CaYB2S6 (R-3, rhombohedral), at 1.5 GPa by GGA-PBEsol -> density of states within about 0.2 eV of the Fermi energy 0.678 states/eV per atom
NiAg2Mn2O6 (R3, rhombohedral), at 6 GPa by AM05 -> largest atomic spin magnetic moment 2.567 Bohr magnetons
BaAg2SiSe2Te2 (Fmm2), +2% uniaxial strain along [001] by r²SCAN -> volume per atom 30 Å³/atom
TiAg (Fd-3m, cubic) by HSE -> density of states within about 0.4 eV of the Fermi energy 0.584 states/eV per atom, near-EF spin polarization 25.79 %, largest atomic spin magnetic moment 1.615 Bohr magnetons
Fe2Pd8Pt (C2/m, monoclinic) by TM -> net magnetization 0.9 μB per atom
Ca2MnO3 (Immm, orthorhombic), +1.2% uniaxial strain along [010] by PET-OMat-S (machine-learned potential) -> E_strain 0.879 meV/atom, uniaxial stress (tension positive) 1.792 GPa
L10 PtMn, +1.5% uniaxial strain along [100] by GGA-PBEsol -> theoretical energy band gap 0.0 eV; vs observed: unstrained PtMn (P4/mmm): band gap 0 eV (metallic, no gap)
HfTiS3Se (Cm, monoclinic) by r2SCAN+D3(BJ) -> volume per atom 21 Å³/atom
TiNb5NiPt (Pmm2) by r²SCAN -> volume per atom 17 Å³/atom
Cu5WSi4 (P4/mmm) by TM (remark: doubtful) -> density of states within about 0.2 eV of the Fermi energy 0.466 states/eV per atom
Ca3Zn2Ga (P-3m1), +1% biaxial strain in the (10-10) plane by r²SCAN -> lattice parameter c 12.81 Å, calculated density 3.588 g/cm³, mean NN distance 3.151 Å, shortest Ca–neighbor distance in the first coordination shell 3.147 Å, distance from Ca to its farthest first-shell neighbor 3.250 Å, out-of-plane strain ε⊥ for the (10-10) orientation -0.549 %
CoNiAg2 (P-6m2, hexagonal) by GGA-PBEsol -> density of states within about 0.2 eV of the Fermi energy 1.077 states/eV per atom, near-EF spin polarization -61.14 %, largest atomic spin magnetic moment 1.815 Bohr magnetons
X2-scandium oxyorthosilicate, +0.75% biaxial strain in the (001) plane by GW (G0W0 from r2SCAN) -> theoretical minimum vertical band gap 7.146 eV
Ta7Mo (R-3m, rhombohedral) by DFT-LDA -> density of states within about 0.2 eV of the Fermi energy 1.139 states/eV per atom
CaYAg2Ga4 (Amm2), -3% uniaxial strain along [100] by r²SCAN -> density of states within about 0.2 eV of the Fermi energy 0.281 states/eV per atom, E_strain 6.378 meV/atom, uniaxial stress (tension positive) -3.342 GPa
wurtzite boron phosphide (P6_3mc, hexagonal), +2.25% shear strain between [1-100] and [11-20] by rSCAN -> theoretical minimum vertical band gap 2.631 eV; vs observed: BP (F-43m): smallest direct gap 4.25 eV (film, photo- and electroreflectance)
BiGaO3 (P4mm, tetragonal) by rev-vdW-DF2 -> CBM effective mass 0.36 m_0
Ca3SeTe2 (P-3m1, trigonal) by r²SCAN -> K0 43 GPa
RbAgC2 (P4_2/mmc, tetragonal) by HSE -> optical absorption threshold at 10 per micron 4.195 eV, reflectance at 589 nm 7.694 %, index of refraction n for 589 nm light 1.768, extinction coefficient at 589 nm 0.000, index of refraction n for 193 nm light 1.403, extinction coefficient at 193 nm 0.547
orthorhombic cadmium diphosphide, at 4 GPa by TASK -> theoretical energy band gap 2.1 eV; vs observed: CdP2 (phase not stated) at ambient pressure: band gap 2.02 eV
Ta2TiWCo8 (P-4m2, tetragonal) by GGA-PBEsol -> ΔHf -0.2 eV per atom
hexagonal delafossite YCuO2, +2.4% biaxial strain in the (10-10) plane, other dimensions held by evGW0@r2SCAN -> theoretical energy band gap 4.0 eV; vs observed: unstrained YCuO2 (phase not stated): optical gap 3.5 eV
Ta2Nb5 (C2/m, monoclinic) by GGA-PBEsol -> volume per atom 18 Å³/atom
TaNb3Mo3Al (R3, rhombohedral) by HSE12s -> theoretical energy band gap 0.0 eV
TiAl3 (Fm-3m) by r²SCAN -> density of states within about 0.2 eV of the Fermi energy 0.990 states/eV per atom, average vF 3.279 10⁵ m/s
K4IrS4 (C2/m, monoclinic) by GGA-PBEsol (remark: not the ground state) -> ΔHf -0.7 eV per atom
Au2N2C2SO (Pm, monoclinic), on the lattice of Ag2N2C2SO by rev-vdW-DF2 -> K0 18 GPa
Cu2SnTe3 (Imm2, orthorhombic) by PBEsol+D3 (remark: doubtful: it includes the strain energy of another functional's geometry) -> ΔHf -0.1 eV per atom; vs observed: Cu2SnTe3 (phase not stated): formation enthalpy -118.7 kJ/mol (298 K, EMF)
manganese aluminum (Pm-3m, cubic), +1% biaxial strain in the (110) plane, other dimensions held by r2SCAN-L -> net magnetization 1.0 μB per atom
CrIr2 (Cm, monoclinic) by r²SCAN -> density of states within about 0.2 eV of the Fermi energy 0.784 states/eV per atom
YFeC2 (P4/nmm, tetragonal) by GGA-PBEsol -> ΔHf -0.3 eV per atom
L12 Ni3Pt (Pm-3m, cubic) by DFT-LDA -> net magnetization 0.5 μB per atom; vs observed: saturation moment per atom 0.38 μB (Cu3Au type (L1_2), ordered, annealed, ordered; extrapolated to 0 K)